* Sr-Hg-Sn compound SrHgSn [P6₃mc], +1% uniaxial strain along [0001]: rev-vdW-DF2 density of states within about 0.2 eV of the Fermi energy 0.187 states/eV per atom
* Ir₂Ni₂GeSi [P4mm]: r2SCAN density of states within about 0.2 eV of the Fermi energy 0.840 states/eV per atom
* HgScOSe [C2/m]: MACE-MPA-0 (machine-learned potential) (remark: doubtful: it relaxed to a cell whose proportions differ from the given one's by over 8%) atomic volume 20.5 Å³ per atom
* Ta-Nb-Al compound Ta₂NbAl₉ [Fmmm]: optB88-vdW density of states within about 0.4 eV of the Fermi energy 0.183 states/eV per atom
* MoWN (molybdenum tungsten nitride) [Pmmn]: PBEsol heat of formation -0.34 eV per atom
* K₂TaNbO₆ (potassium tantalum niobium oxide) [Imm2], +2% biaxial strain in the (010) plane: HSE06 calculated direct gap Eg,dir 3.748 eV
* CuInTe₂ (copper indium telluride) [Cm]: HSEsol atomic volume 29.4 Å³ per atom; vs expt.: CuInTe2 (I-42d): volume 29.33 Å³/atom (diffraction)
* FeNi3B2 [Fmm2]: HSE06 (remark: not the ground state) atomic volume 8.9 Å³ per atom